compound; space group; case; measured; method; remark; result
NbCoSi; F4̄3m, no. 216; -; -; HSE06; -; "shear modulus (Hill average) 124.4 GPa; Young's modulus (Hill average) 313.3 GPa; elastic constant C11 385.6 GPa; elastic constant C12 132.6 GPa; elastic constant C44 123.0 GPa; Poisson's ratio (Hill average) 0.259"
Mg₂SiGeO₆; Amm2, no. 38; 2 + 2 superlattice; -; MACE-MPA-0 (machine-learned potential); -; volume 8.9 Å³/atom
AgRuRh₂Co₂; Pm, no. 6; 2 + 2 superlattice; -; PBEsol; -; "mean distance from Ru to its 12 nearest neighbours 2.660 Å; mean distance from Ag to its 12 nearest neighbours 2.729 Å"
Rh4Co2Al3Pt3; Cmmm; 1 + 1 superlattice; -; PBEsol; -; formation energy -0.40 eV/atom
CoTeS; Pmn2₁, no. 31; -; -; HSE06; -; magnetic moment 0.33 μB/atom
FePdNi₂; P4/mmm, no. 123; -; -; MS1; -; magnetic moment 1.31 μB/atom
VMoSe₂Te₂; P3m1, no. 156; -; -; r²SCAN+rVV10; -; "density of states within about 0.4 eV of the Fermi level 0.283 states/eV per atom; spin polarisation near the Fermi level 20.51 %; largest spin moment on one atom 1.267 μB"
CrTi₂HfC₂N₂; Cm, no. 8; 2 + 2 superlattice; -; r2SCAN; -; calculated band gap 0.00 eV
Ta₄MoWFe₂; P4/mmm, no. 123; 2 + 2 superlattice; -; LDA; doubtful: differences from other cells or methods may come from unequal k-meshes, smearings or other settings; magnetic moment 0.13 μB/atom
Pt₁₀CdIn; Cmmm, no. 65; 1 + 1 superlattice; -; MS-PBEl; doubtful: the average over energy may be far from the value at the Fermi level itself, and can even change the other way; density of states within about 0.4 eV of the Fermi level 0.839 states/eV per atom
AuAg₂S₂; I4/mmm, no. 139; -; -; r2SCAN; -; volume 20.7 Å³/atom
FeCoRuGe; P3m1, no. 156; 3 + 3 superlattice; -; TM; -; "density of states within about 0.4 eV of the Fermi level 0.510 states/eV per atom; spin polarisation near the Fermi level 7.27 %; largest spin moment on one atom 3.009 μB"
1T-GeS₂; P3̄m1, no. 164; -; GeS2 (phase not stated): formation enthalpy = -125.4 kJ/mol (298 K); rVV10; -; formation energy -0.30 eV/atom
BaCaPt₄Bi₂Sb₂; Pm, no. 6; 1 + 1 superlattice; -; LDA; doubtful: it includes the strain energy of another functional's geometry; formation energy -0.62 eV/atom
TaAl2; Pnma; -; -; LAK; -; calculated band gap 0.00 eV
Ni₂B; I4/mcm, no. 140; -; volume = 8.82 Å³/atom (diffraction); HSE06; -; volume 8.5 Å³/atom